F₆NbV (#139), (001) biaxial strain, ε = +4.5% by WC -> magnetic moment per atom 0.00 Bohr magnetons per atom
YRhNi2 (C2/m) by HSE06 (remark: doubtful: it relaxed to a cell whose proportions differ from the given one's by over 8%) -> magnetic moment per atom 0.34 Bohr magnetons per atom
Eu₄Pt (#10) by PBEsol -> magnetic moment per atom 5.76 Bohr magnetons per atom
CdCoNiPb (#216), using the CdRhNiPb cell parameters by PBEsol -> magnetic moment per atom 0.34 Bohr magnetons per atom
Ba₂CrNbS₆ (#225) by r²SCAN (remark: not the ground state) -> magnetic moment per atom 0.30 Bohr magnetons per atom
A15 Fe (Pm-3n), +2.4% biaxial strain in the (001) plane, other dimensions held by optB86b-vdW -> magnetic moment per atom 2.45 Bohr magnetons per atom [experimental value: unstrained Fe (bcc, Im-3m): saturation moment per atom 2.2 μB]
CrSiTe3 (R-3), +0.8% uniaxial strain along [1-100] by MS1 -> magnetic moment per atom 0.60 Bohr magnetons per atom [experimental value: unstrained CrSiTe3 (R-3): saturation moment per atom 0.572 μB (single crystal, 2 K, SQUID magnetometry)]
LaNi2 (Fd-3m), on the lattice of LaRh2 by rVV10 -> magnetic moment per atom 0.00 Bohr magnetons per atom
Zn2Mn2S3Te (Pm) by r²SCAN -> magnetic moment per atom 0.00 Bohr magnetons per atom
CoFeGaTi (#216), using the TiFeCoAl cell parameters by PBEsol -> magnetic moment per atom 0.00 Bohr magnetons per atom
Pd3FeAg2 (P4/mmm) by rVV10 -> magnetic moment per atom 0.61 Bohr magnetons per atom
C₂Eu (#139) by mBEEF -> magnetic moment per atom 2.31 Bohr magnetons per atom [experimental value: C2Eu (C2/c): saturation moment per atom 2.233 μB (ceramic, 2.5 K, vibrating sample magnetometry up to 14 T)]
Ga₂GeNi₉ (#164) by PBEsol+SOC -> magnetic moment per atom 0.14 Bohr magnetons per atom
ordered VSeBr₀.₇₅Cl₀.₂₅ (#8) by r2SCAN+D3(BJ) -> magnetic moment per atom 0.67 Bohr magnetons per atom
BrClCu (#10) by r2SCAN+D3(BJ) -> magnetic moment per atom 0.33 Bohr magnetons per atom
Co3Ni (Pm-3m), at 4.5 GPa by PBEsol -> magnetic moment per atom 1.38 Bohr magnetons per atom
CuO₆V₂ (#2), uniaxially strained by +1% along [001] by PBEsol+SOC -> magnetic moment per atom 0.11 Bohr magnetons per atom
AuV (#129), external pressure of 4 GPa by LDA (VWN) -> magnetic moment per atom 0.13 Bohr magnetons per atom
CaReF6 (R-3) by PBEsol+SOC -> magnetic moment per atom 0.36 Bohr magnetons per atom
CoCu₂InPd (#156) by LDA (remark: not the ground state) -> magnetic moment per atom 0.29 Bohr magnetons per atom
La₂NiO₆V (#148) by PBEsol+SOC (remark: not the ground state) -> magnetic moment per atom 0.24 Bohr magnetons per atom
GdPdSb (#216) by vdW-DF-cx+U -> magnetic moment per atom 2.33 Bohr magnetons per atom
CoPdPt2N (P4/mmm), on the lattice of CoPdNi2N by OFR2 -> magnetic moment per atom 0.35 Bohr magnetons per atom
F₆NaRh (#148) by r2SCAN+rVV10 -> magnetic moment per atom 0.25 Bohr magnetons per atom